Computed values

LuBiC3N6 (space group R3), +2% biaxial strain in the (0001) plane, other dimensions held
functional: DFT-HSE06
theoretical smallest direct gap: 4.036 eV
E(ε) − E(0): 4.578 meV per atom
average in-plane stress (tensile positive): 2.075 GPa

LuAgMo2O8 (space group P-3m1), at 10 GPa
functional: OFR2
theoretical smallest direct gap: 3.011 eV
observed: LuAgMo2O8 (scheelite-type, I41/a) at ambient pressure: band gap = 3.08 eV

Pb4SSe2Te (space group No. 12)
functional: DFT-HSE06
theoretical smallest direct gap: 0.811 eV

O12WY6 (space group No. 148), [0001] axis strained uniaxially by -1%
functional: HSE12s
theoretical smallest direct gap: 4.861 eV

C10H6Cl2N2S2 (space group P-1), at 3 GPa
functional: HSE06+D3
theoretical smallest direct gap: 3.236 eV
harmonic mean of the directional hole effective masses: 3.666 m₀

In6S7 (space group No. 11), [010] axis strained uniaxially by +0.8%
functional: DFT-HSE06
theoretical smallest direct gap: 0.824 eV
observed: unstrained In6S7 (P21/m): band gap = 0.64 eV (single crystal, electrical conductivity and Hall coefficient against temperature)

BeBiPSn (space group No. 9)
functional: DFT-r2SCAN
remark: doubtful: the gap is so narrow that the bands may be crossed or inverted
theoretical smallest direct gap: 0.352 eV

CdO4Sn3 (space group No. 107), at 6 gigapascals
functional: HSE06+D3
theoretical smallest direct gap: 1.605 eV

Ba2BiO6Ta (space group No. 12), -1.5% (010) biaxial strain
functional: CAM-B3LYP
theoretical smallest direct gap: 6.542 eV
observed: Ba2BiO6Ta (R-3): band gap = 3.2 eV (film, 40 nm, optical absorption)

Cs2ScAgCl6 (space group Fm-3m)
functional: DFT-HSE06
theoretical smallest direct gap: 5.116 eV
harmonic mean of the directional hole effective masses: 0.868 m₀

F2O2Pd (space group No. 2)
functional: rev-vdW-DF2
theoretical smallest direct gap: 0.978 eV

Al2InN4Sc (space group No. 65)
functional: DD-r²SCANH
theoretical smallest direct gap: 4.035 eV

BeCd3Te4 (space group No. 115)
functional: DFT-HSE06
theoretical smallest direct gap: 1.858 eV

HfO8Ti3 (space group No. 166)
functional: DFT-r2SCAN
theoretical smallest direct gap: 1.924 eV

C18H16Cl2N4Pd (space group No. 2), at 2 gigapascals
functional: HSE06+D3
theoretical smallest direct gap: 4.230 eV

BeCaHSb (space group No. 156)
functional: DFT-HSE06
theoretical smallest direct gap: 2.523 eV
isotropic shear modulus μ (Hill approximation): 42.61 GPa
E_VRH: 101.8 GPa
elastic stiffness constant C11: 135.7 GPa
elastic stiffness constant C12: 31.92 GPa
elastic stiffness constant C13: 23.07 GPa

delafossite CuGaO2, +1.5% strain along the [11-20] axis, no transverse cell relaxation
functional: AM05
theoretical smallest direct gap: 1.549 eV
observed: unstrained CuGaO2 (Pna21): band gap = 1.47 eV (powder, diffuse reflectance absorption edge)

Mg2AlBiO6 (space group R3)
functional: HSEsol
theoretical smallest direct gap: 3.279 eV

CS2 (space group No. 64)
functional: HSE12s
theoretical smallest direct gap: 4.218 eV

F6Rb2Si (space group No. 225), with the lattice vectors of Cs2SiF6
functional: GW (G0W0 from PBE)
theoretical smallest direct gap: 10.76 eV

C4H5BrClN3 (space group P-1)
functional: HSE06+D3
theoretical smallest direct gap: 3.546 eV

LiSe2Yb (space group No. 166), with the lattice vectors of LiYbS2
functional: DFT-HSE06
remark: 4f levels left out
theoretical smallest direct gap: 3.530 eV
harmonic mean of the directional hole effective masses: 0.460 m₀

Cs2F6Ni (space group No. 225)
functional: DFT-r2SCAN
theoretical smallest direct gap: 2.620 eV

Ge3SeTe2 (space group No. 59), [100] axis strained uniaxially by -1.2%
functional: DFT-HSE06
theoretical smallest direct gap: 0.679 eV

C8H6N2O2Se4 (space group P-1)
functional: PBEsol+D3(BJ)
theoretical smallest direct gap: 0.690 eV

C2Cl4N3P (space group Cmcm), -2% uniaxial strain along [001]
functional: HSE06+D3
theoretical smallest direct gap: 4.972 eV
harmonic mean of the directional hole effective masses: 1.920 m₀
E(ε) − E(0): 0.717 meV per atom
uniaxial stress (+ tensile, − compressive): -0.448 GPa

CH3Cl3Sn (space group No. 62)
functional: HSE06+D3
theoretical smallest direct gap: 5.336 eV

B2LiNaP4Rb4 (space group No. 8)
functional: DD-RSH-CAM
theoretical smallest direct gap: 3.164 eV
median optical transition energy: 5.947 eV

InS (space group No. 58)
functional: DFT-PBEsol
theoretical smallest direct gap: 1.475 eV
observed: smallest direct gap = 2.44 eV (single crystal, 300 K, optical measurements)

CSn (space group No. 186), [11-20] axis strained uniaxially by +1.6%
functional: HSE06@PBE
theoretical smallest direct gap: 1.481 eV

Ba2YAgO4 (space group P4/mmm), at 20 GPa
functional: rSCAN
theoretical smallest direct gap: 1.611 eV

CdO8P2Ti (space group No. 12)
functional: DFT-HSE06
theoretical smallest direct gap: 3.905 eV